First-principles data

rutile TiO2 (P42/mnm) by MACE-MPA-0 (machine-learned potential) → stiffness matrix element C44 108.9 GPa, νH 0.278, vL (polycrystal) 9.019 km s⁻¹, vt (polycrystal) 5.003 km s⁻¹, Debye temperature from elastic constants 753.4 K; vs lab value: C44 124 GPa, Poisson's ratio 0.278 (rutile, single crystal, 298 K, Hill average from single-crystal constants, ultrasonic pulse), longitudinal speed of sound 9.21 km/s (rutile), transverse speed of sound 5.14 km/s (Voigt-Reuss-Hill average of measured elastic constants), Debye temperature 760 K (rutile)
monoclinic aluminum chloride AlCl₃ (C2/m), at 2 gigapascals by HSE06@PBE → theoretical band-gap energy 6.40 eV
tetragonal copper indium aluminum telluride Cu₂InAlTe₄ (I4̄) by r²SCAN+D3(BJ) → theoretical smallest direct gap 0.995 eV
AsSbO4 (Pnna) by SevenNet-0 (machine-learned potential) → lowest ω_opt(Γ) (< 0 if imaginary) -68.77 cm⁻¹
MoRuSiGe (Pmm2) by PET-OMat-S (machine-learned potential) → lowest ω_opt(Γ) (< 0 if imaginary) 50.02 cm⁻¹
rhombohedral intermetallic IrCu₅ (R3̄m) by MACE-MPA-0 (machine-learned potential) (remark: without LO-TO splitting) → highest phonon wavenumber at q = 0 (without LO–TO splitting) 243 cm⁻¹
orthorhombic rubidium platinum sulfide Rb₂PtS₂ (Immm), under uniaxial strain of -2.4% in the [100] direction by HSE06@PBE → theoretical smallest direct gap 3.023 eV
rhombohedral scandium yttrium nitride Sc₄YN₅ (R3̄m) by DFT (PBE) → E_f -1.85 eV/atom
orthorhombic titanium hafnium nitride Ti₃Hf₃N₈ (Imm2) by PET-OMAD-S (machine-learned potential) → E_f -1.62 eV/atom
magnesium oxide MgO by rigid-ion Morse (force field) → total energy per atom referenced to the wurtzite (B4) structure -135.4 meV atom⁻¹
tetragonal scandium indium nitride ScInN₂ (P4/mmm), under uniaxial strain of +0.5% in the [001] direction by HSEsol → theoretical smallest direct gap 2.176 eV
WMo3N4 (P-3m1) by MACE-MPA-0 (machine-learned potential) → average volume per atom 9.9 Å3/atom
rhombohedral lithium indium oxide LiInO₂ (R3̄m) by DFT (PBE) → ρ 5.643 g/cm3, mean NN distance 2.232 Å, cell length a 3.212 Å, c 15.19 Å, avg. NN distance at the Li site (6 neighbors) 2.274 Å
orthorhombic Ca₂OF₂ (Cmmm) by DFT (PBE) → conduction-band effective mass 0.63 m₀
calcite-type FeBO₃ (R3̄c), ferromagnetic (0001) planes stacked antiferromagnetically by rSCAN → magnetic moment per atom 0.00 μ_B/atom
tetragonal AlAsO₄ (P4̄2₁m) by DFT (PBE) (remark: doubtful) → hole eff. mass (directional harmonic avg.) 2.849 m₀
orthorhombic tantalum molybdenum sulfide TaMo₃S₈ (Imm2), under uniaxial strain of -1% in the [001] direction by PBE+D3(BJ) → cell length a 3.199 Å, b-axis length 23.92 Å, c 5.474 Å, ρ 5.750 g/cm3, mean NN distance 2.405 Å, smallest first-neighbour distance of sulfur 2.399 Å
cubic SrTiO₃ (Pm3̄m), under uniaxial strain of -1.2% in the [111] direction by GW (G₀W₀@PBEsol) → theoretical smallest direct gap 3.706 eV; vs lab value: unstrained SrTiO3 (cubic perovskite, Pm-3m): smallest direct gap 3.75 eV (Γ-Γ)
scheelite-type NaReO₄ by DFT (PBEsol) → cell length a 5.383 Å, c 11.55 Å, ρ 5.424 g/cm3, mean NN distance 1.875 Å, smallest first-neighbour distance of oxygen 1.751 Å, longest O–X distance (X = first-shell neighbor) 1.751 Å; vs lab value: a = 5.362, c = 11.718 Å (scheelite), density 5.39 g/cm³
Sb2Te3 (Pnma) by PBE+D3(BJ) → theoretical smallest direct gap 0.415 eV
InAlPSb (R3m), -1% biaxial strain in the (0001) plane by DFT (PBE) → average volume per atom 27.8 Å3/atom
monoclinic manganese cobalt nickel boride MnCo₂NiB₂ (Cm) by PET-OMat-S (machine-learned potential) → Voigt–Reuss–Hill shear modulus 108.4 GPa, isotropic Young's modulus in the Voigt–Reuss–Hill (VRH) scheme 279.7 GPa, νH 0.290, vL (polycrystal) 6.810 km s⁻¹, vt (polycrystal) 3.706 km s⁻¹, Debye temperature from elastic constants 594.5 K
GeSi3 (P3m1) by MACE-MPA-0 (machine-learned potential) → average volume per atom 21.2 Å3/atom
cubic SrHfO₃ by DFT (r2SCAN) → conduction-band effective mass 0.48 m₀